First-principles data

| Formula | Symmetry | Case | Functional | Remark | Result | measured |
|---|---|---|---|---|---|---|
| cobalt zinc oxide (Co3Zn2O8) | P63mc | (0001) plane strained biaxially by +0.5% | DFT-r2SCAN | - | max. atomic spin moment m_s 0.687 μB; strain energy per atom 0.511 meV atom⁻¹; average in-plane stress (tensile positive) 1.798 GPa | - |
| wolframite-type ferrous tungstate | - | alternating spin-up and spin-down (001) planes | DFT-r2SCAN | - | max. atomic spin moment m_s 3.610 μB | FeWO4 (P2/c): ordered moment = 4.75 μB (for Fe, at 30 K, by neutron diffraction, on a powder) |
| Ta7Ni6C8 | P6/m | - | DFT-PBE | - | max. atomic spin moment m_s 0.000 μB | - |
| cesium iron cobalt fluoride (Cs4Fe3CoF12) | R-3m | - | PBE+U | - | max. atomic spin moment m_s 3.770 μB | - |
| double perovskite La2CrFeO6 | P21/c | - | DFT-r2SCAN | - | max. atomic spin moment m_s 4.090 μB | - |
| WV2MoO10 | P-4 | -1% uniaxial strain along [100] | DFT-r2SCAN | - | max. atomic spin moment m_s 0.978 μB; strain energy per atom 0.474 meV atom⁻¹; σ_uniaxial (tensile > 0) -1.062 GPa | - |
| strontium gold chromium oxide (Sr2AuCrO4) | P4/mmm | - | DFT-PBEsol | not the ground state | max. atomic spin moment m_s 3.331 μB | - |
| Mg2Fe9ZnO16 | C222 | - | PBE+U | - | max. atomic spin moment m_s 4.300 μB | - |
| strontium manganese indium oxide (SrMn4InO7) | Cmc21 | - | DFT-r2SCAN | - | max. atomic spin moment m_s 4.340 μB | - |
| BaSrMn2O6 | P63/mmc | - | PBE+U | - | max. atomic spin moment m_s 3.020 μB | - |
| bismuth chromium manganese oxide (Bi2CrMnO6) | C2/c | - | DFT-r2SCAN | - | max. atomic spin moment m_s 3.750 μB | - |
| MnCoGeO4 | C2/m | - | PBE+U | - | max. atomic spin moment m_s 4.590 μB | - |
| Cr2Co5Ge5 | Cmcm | - | DFT-PBE | - | max. atomic spin moment m_s 0.590 μB | - |
| GdAgS2 | R3m | -2.4% biaxial strain in the (0001) plane | DFT-PBE | - | max. atomic spin moment m_s 6.777 μB; strain energy per atom 7.857 meV atom⁻¹; average in-plane stress (tensile positive) -1.997 GPa | - |
| tungsten vanadium selenide (WVSe4) | P-6m2 | in the unit cell of WMoSe4 | DFT-HSE06 | - | max. atomic spin moment m_s 1.283 μB | - |
| lanthanum iron aluminum oxide (La3FeAl2O9) | P4/mmm | - | PW91 | doubtful | max. atomic spin moment m_s 2.155 μB | - |
| CoNiC2O6 | R-3 | +1.6% biaxial (10-10) strain at constant perpendicular cell length | DFT-PBE | - | max. atomic spin moment m_s 2.581 μB; strain energy per atom 3.314 meV atom⁻¹; average in-plane stress (tensile positive) 3.929 GPa | - |
| calcite-type vanadium(III) borate | R-3c | - | TPSS | - | max. atomic spin moment m_s 1.864 μB | - |
| Na2H4NiSe2O10 | P-1 | - | DFT-PBEsol | - | max. atomic spin moment m_s 1.614 μB | - |
| cadmium cobalt oxide (CdCoO2) | P-4m2 | +0.5% uniaxial strain parallel to [110] | DFT-PBEsol | - | max. atomic spin moment m_s 2.304 μB; strain energy per atom 0.015 meV atom⁻¹; σ_uniaxial (tensile > 0) 0.144 GPa | - |
| sodium copper fluoride (Na2CuF4) | P21/c | - | DFT-r2SCAN | - | max. atomic spin moment m_s 0.759 μB | - |
| NiPt6Si | P4/mmm | - | DFT-PBE | doubtful | max. atomic spin moment m_s 0.524 μB | - |
| SrTi2HfO6 | R32 | at 3 GPa | DFT-HSE06 | - | max. atomic spin moment m_s 0.620 μB | - |
| cubic potassium trifluoromanganate | - | alternating spin-up and spin-down (111) planes | DFT-PBE | - | max. atomic spin moment m_s 4.807 μB | KMnF3 (perovskite, Pm-3m): ordered moment = 5.1 μB (for Mn, neutron diffraction) |
| scandium bismuth iron oxide (ScBi2FeO6) | R3 | (0001) plane strained biaxially by +2% | LAK | - | max. atomic spin moment m_s 4.129 μB | - |
| titanium vanadium oxide (Ti3VO8) | C222 | - | DFT-r2SCAN | - | max. atomic spin moment m_s 0.912 μB | - |
| scandium nickel antimonide (ScNiSb) | F-43m | in the unit cell of LuNiSb | DFT-PBEsol | - | max. atomic spin moment m_s 0.000 μB | - |
| Eu-Zn-In compound Eu6ZnIn | P-6m2 | - | DFT-r2SCAN | - | max. atomic spin moment m_s 7.163 μB | - |
| CrI2 (chromous iodide) | P21 | (010) plane strained biaxially by +3% | SCAN | - | max. atomic spin moment m_s 3.813 μB | unstrained CrI2 (Cmc21): ordered moment = 2.95 μB (for Cr, 8 K, time-of-flight neutron powder diffraction) |
| rubidium lithium iron fluoride (Rb2LiFeF6) | P-3m1 | - | DFT-r2SCAN | - | max. atomic spin moment m_s 4.235 μB | - |
| CdMnS2 | P3m1 | - | PBE+U | not the ground state | max. atomic spin moment m_s 4.359 μB | - |
| cubic dipotassium hexabromorhenate | - | - | DFT-PBEsol | not the ground state | max. atomic spin moment m_s 1.896 μB | - |